Simulation summary

crystal & space group & system & theory & remark & formation enthalpy [eV per atom] & lab value \\
\hline
WSnS$_{4}$ (tungsten tin sulfide) & #164 & - & PBE+D3(BJ) & - & -0.5 & - \\
Ag-Cu-In compound AgCuIn & #8 & - & DFT (PBEsol) & - & 0.0 & - \\
InGa$_{2}$N$_{3}$ (indium gallium nitride) & #156 & - & DFT (PBE) & doubtful: it includes the strain energy of another functional's geometry & -0.2 & - \\
AgBiO$_{2}$ (silver bismuth oxide) & #15 & - & revPBE & doubtful: it includes the strain energy of another functional's geometry & -0.6 & - \\
Au-In-Sn compound AuIn$_{2}$Sn$_{2}$ & #107 & - & optB88-vdW & doubtful: it includes the strain energy of another functional's geometry & 0.0 & - \\
NbMo$_{2}$CN$_{2}$ & #156 & - & DFT (PBE) & - & -0.5 & - \\
gallium niobate (GaNbO$_{4}$) & #115 & - & MACE-MPA-0 (machine-learned potential) & - & -2.3 & - \\
ordered NaAlS$_{0.5}$Se$_{1.5}$ & #156 & - & PET-OMAD-S+D3(BJ) (machine-learned potential) & - & -0.8 & - \\
L11 NiCu & - & - & DFT (PBE) & doubtful: it includes the strain energy of another functional's geometry & 0.0 & - \\
Ga$_{6}$BSb$_{7}$ & #160 & - & DFT (PBE) & - & 0.0 & - \\
ordered Ge$_{0.5}$Si$_{0.5}$O$_{2}$ & #216 & - & DFT (PBEsol) & - & -2.2 & - \\
Sb2SeTe2 & - & sheet & DFT (PBEsol) & - & -0.1 & - \\
BiSbTe3 & R3m & - & DFT-LDA & - & -0.2 & - \\
ordered CsPbCl$_{1.5}$Br$_{1.5}$ & #25 & - & SevenNet-l3i5 (machine-learned potential) & - & -1.5 & - \\
TiMn2 & P63/mmc & - & rVV10 & doubtful: it includes the strain energy of another functional's geometry & -0.3 & formation enthalpy = -87 kJ/mol (give or take 0.023, at 298 K, by drop calorimetry) \\
La$_{2}$NiSiSe$_{6}$ & #123 & - & DFT (PBEsol) & - & -0.9 & - \\
Li-Ag compound Li$_{3}$Ag$_{5}$ & #156 & - & DFT (PBE) & - & -0.1 & - \\
Hf-Ni compound Hf$_{3}$Ni$_{4}$ & #148 & - & DFT (PBE) & - & -0.5 & - \\
Cd$_{3}$MgZn$_{2}$O$_{6}$ (cadmium magnesium zinc oxide) & #157 & - & r2SCAN meta-GGA & - & -1.6 & - \\
GeZrO$_{4}$ & #115 & - & SevenNet-0 (machine-learned potential) & - & -2.3 & - \\
Sr$_{2}$ScNbO$_{6}$ (strontium scandium niobium oxide) & #25 & - & MACE-MPA-0+D3(BJ) (machine-learned potential) & - & -3.3 & - \\
ordered GaTe$_{0.5}$Se$_{0.5}$ & #156 & - & MACE-MPA-0+D3(BJ) (machine-learned potential) & - & -0.4 & - \\
Nb$_{3}$Co$_{3}$Ge$_{2}$Si & #189 & - & r2SCAN meta-GGA & doubtful: it includes the strain energy of another functional's geometry & -0.4 & - \\
LiSbCr$_{2}$O$_{6}$ & #35 & - & PBE+U & - & -1.9 & - \\
RuCo$_{2}$NiSi$_{8}$ (ruthenium cobalt nickel silicide) & #160 & - & DFT (PBEsol) & doubtful: it includes the strain energy of another functional's geometry & -0.5 & - \\
GeSn$_{6}$C$_{7}$ & #160 & - & optB88-vdW & - & 1.1 & - \\
ordered ScSbS$_{1.5}$Te$_{1.5}$ & #8 & - & LAK & doubtful: it includes the strain energy of another functional's geometry & -0.9 & - \\
yttrium nitride (YN) & #194 & started as wurtzite & DFT (PBEsol) & - & -1.8 & YN (Fm-3m): formation enthalpy = -1.54 eV/atom (298 K) \\
Ir-Co-Al compound IrCo$_{2}$Al & #123 & - & PET-OMat-S (machine-learned potential) & - & -0.2 & - \\
RbLiS (rubidium lithium sulfide) & #129 & - & PET-MAD-S 1.6 (machine-learned potential) & - & -1.4 & - \\
ScLuAl$_{2}$O$_{6}$ (scandium lutetium aluminum oxide) & #121 & - & r2SCAN meta-GGA & - & -3.5 & - \\
Ti-Nb-Ru compound TiNbRu$_{2}$ & #51 & - & DFT (PBE) & - & -0.5 & - \\